Calculated properties

Q: What does revPBE give for CsCl-type LaHg (Pm-3m)?
A: The volume is 29.8 Å³/atom.
Measurements on it find a volume of 28.85 Å³/atom (diffraction).

Task: estimate the PET-OMat-S+D3(BJ) (machine-learned potential) result for monoclinic W<sub>2</sub>Mo<sub>2</sub>S<sub>3</sub>Se<sub>5</sub> (Cm, monoclinic).
Answer: volume 18.9 Å³/atom

Q: What does PBE+D3(BJ) give for monoclinic TiZrTe<sub>4</sub> (P2/m, monoclinic) (at 4 GPa)?
A: The volume is 24.5 Å³/atom.

Q: What does DFT-PBEsol give for VWCN (Pmm2)?
A: The volume is 9.4 Å³/atom.

Task: estimate the DFT-PBEsol result for CaCu5-type LaCu<sub>5</sub>.
Answer: volume 15.1 Å³/atom

Q: What does DFT-PBEsol give for cubic Ti<sub>6</sub>Ni<sub>7</sub>Ga<sub>16</sub> (Fm-3m, cubic)?
A: The volume is 13.8 Å³/atom.

Q: What does DFT-PBEsol give for trigonal HfZrTiN<sub>3</sub> (P3m1, trigonal) (+0.5% biaxial strain in the (0001) plane)?
A: The volume is 10.9 Å³/atom.

Task: estimate the DFT-PBE result for cubic Ti<sub>2</sub>MnSn (Fm-3m, cubic) (remark: doubtful).
Answer: volume 16.1 Å³/atom

Task: estimate the DFT-PBE result for monoclinic GeSi<sub>2</sub>N<sub>4</sub> (P2<sub>1</sub>/m, monoclinic) (+1.6% biaxial strain in the (001) plane).
Answer: volume 11.5 Å³/atom

Q: What does DFT-PBEsol give for anti-CdCl2-type cesium monoxide (at 4 GPa)?
A: The volume is 26.8 Å³/atom.
In the lab, Cs2O (R-3m) at ambient pressure shows a volume of 33.10 Å³/atom (diffraction).

Q: What does DFT-PBE give for orthorhombic Ga<sub>2</sub>Al<sub>2</sub>Sb<sub>3</sub>As (Amm2, orthorhombic)?
A: The volume is 28.4 Å³/atom.

Q: What does DFT-r2SCAN give for trigonal Cd<sub>3</sub>Se<sub>2</sub>Te (P3m1, trigonal) (+2% biaxial strain in the (0001) plane)?
A: The volume is 31.6 Å³/atom.

Q: What does rVV10 give for orthorhombic Ga<sub>2</sub>NP (Amm2, orthorhombic)?
A: The volume is 19.2 Å³/atom.

Q: What does PBE+D3(BJ) give for trigonal InGa<sub>3</sub>Se<sub>3</sub>S (P3m1, trigonal) (+1% uniaxial strain along [0001])?
A: The volume is 25.2 Å³/atom.

Q: What does PET-OMat-S (machine-learned potential) give for rhombohedral In<sub>4</sub>SiGe<sub>3</sub>O<sub>14</sub> (R-3m, rhombohedral) (-2% uniaxial strain along [1-100])?
A: The volume is 10.6 Å³/atom.

Task: estimate the DFT-r2SCAN result for monoclinic HfZr<sub>2</sub>SiO<sub>8</sub> (Cm, monoclinic).
Answer: volume 12.8 Å³/atom